First-principles data

Cs2ZnSnTeSe3 [Cm] was studied in r²SCAN, where its effective mass of electrons equals 0.58 m0.
Ga substituting for Zn in stannite Cu2ZnSiS4 [I-42m] (1 in 4) was studied in DD-RSH-CAM, where its calculated widest band gap in the vicinity of the Fermi level equals 1.400 eV and its calculated HOMO-LUMO gap equals 0.000 eV. Experimentally, undoped Cu2ZnSiS4 (orthorhombic, wurtzite-derived, Pmn21) has a band gap of 3.04 eV.
A Zn_Co center in Sc3Co2Pd intermetallic [P4/mmm] (1 in 8) was studied in r2SCAN+rVV10, where its D(E) averaged from about 0.4 eV below to about 0.4 eV above E_F equals 0.441 states/eV per atom, its spin polarisation near the Fermi level equals 23.00 % and its largest atomic spin magnetic moment equals 1.315 μB.
Within r²SCAN, SnSi4C2Ge3 [Cm] is found to have an a-axis lattice constant of 6.355 Å, a b-axis length of 18.50 Å and a c-axis length of 3.553 Å.
Within r²SCAN, a Mg_Zn center in copper zinc oxide (Cu6ZnO8) [Fm-3m] (1 in 4) is found to have an a-axis lattice constant of 8.999 Å, an average distance from the dopant site to its 8 nearest neighbors of 2.202 Å and a ΔV/V (per-atom volumes) of -0.093 %.
Within r²SCAN, the (10-11) surface of Ru4Rh [P-3m1] (9.3 Å film) is found to have a D(E) averaged from about 0.2 eV below to about 0.2 eV above E_F of 1.228 states/eV per atom.
Co9Ag7 [P3m1] was studied in PET-OMat-S (machine-learned potential), where its ΔH_f equals 0.27 eV/atom.
Within r²SCAN, the (001) surface of V3CrMn intermetallic [Cmcm] (6.1 Å film) is found to have a work function Φ of 4.84 eV.
Within r2SCAN+D3(BJ)-ATM+SOC, the (11-20) surface of Y2BiTe [R-3m] (8.7 Å film) is found to have a work function Φ of 3.35 eV.
The (11-20) surface of palladium lead fluoride (PdPbF6) [R-3m] (11.0 Å film) was studied in r2SCAN+rVV10, where its surface energy per unit area equals 0.35 J/m2.
Within r2SCAN+rVV10, MgTi5 intermetallic [P-6m2] is found to have a D(E) averaged from about 0.4 eV below to about 0.4 eV above E_F of 1.071 states/eV per atom.
A F_O center in strontium zinc oxide (SrZnO2) [P3121] (1 in 18) was studied in SevenNet-0 (machine-learned potential), where its substitution energy E_sub equals -0.61 eV.
Within HSE06, barium bismuth tantalum oxide (Ba2BiTaO6) [C2/m] is found to have a calculated widest band gap in the vicinity of the Fermi level of 3.535 eV and a calculated HOMO-LUMO gap of 3.535 eV. As measured, Ba2BiTaO6 (R-3) has a band gap of 3.2 eV (film, 40 nm, optical absorption).
Hf2MoTi2S5Se5 [Cm] was studied in rVV10 (remark: doubtful: the cell and its end members may not have kept one structure), where its ΔH_mix relative to Hf3Ti2S5Se5 (Cm) and Mo3Ti2S5Se5 (Cm) equals 30.98 meV/atom.
Sn2PtS5Se [Cm] was studied in PET-MAD-S 1.6+D3(BJ) (machine-learned potential) (remark: without LO-TO splitting), where its top zone-centre optical mode equals 332 1/cm.
A neutral Pd vacancy in SrPdSn3 [I4mm] (25-atom cell) was studied in r²SCAN, where its D(E) averaged from about 0.4 eV below to about 0.4 eV above E_F equals 0.336 states/eV per atom.
Within PBEsol, the (110) surface of RhNiCuZn [F-43m] (8.2 Å film) is found to have a D(E) averaged from about 0.2 eV below to about 0.2 eV above E_F of 1.294 states/eV per atom, a spin polarisation near the Fermi level of -41.06 % and a largest atomic spin magnetic moment of 0.445 μB.
Within HSE06, the (100) surface of ZrRh2 [Pnma] (8.3 Å film) is found to have a work function Φ of 3.82 eV.
Within OFR2, I substituting for Se (site 2 of 8) in Pt5Se8Te2 [P3m1] (1 in 32) is found to have a D(E) averaged from about 0.4 eV below to about 0.4 eV above E_F of 0.346 states/eV per atom.
HfTiV2Mo8 intermetallic [Pmm2] was studied in vdW-DF (remark: doubtful: it includes the strain energy of another functional's geometry), where its ΔH_mix relative to TiV3Mo8 (P-4m2) and Hf3TiMo8 (P-4m2) equals 7.592 meV/atom.
V substituting for Sn in IrSn2 [Fm-3m] (1 in 16) was studied in LDA (remark: doubtful: it includes the strain energy of another functional's geometry), where its substitution energy E_sub equals 0.24 eV.
Within LDA, a sheet of In3GaSe4 [Pm] (2 layers) is found to have an effective mass of electrons of 0.15 m0.
Zr7TiSi4 [Amm2] was studied in PBEsol, where its D(E) averaged from about 0.4 eV below to about 0.4 eV above E_F equals 0.617 states/eV per atom and its ΔH_mix relative to Zr2Si (I4/mcm) and Ti2Si (I4/mcm) equals 18.65 meV/atom.
Within HSE06, Si substituting for Ga in theta-CuGa2 [P4/mmm] (25% Si) is found to have a D(E) averaged from about 0.4 eV below to about 0.4 eV above E_F of 0.204 states/eV per atom.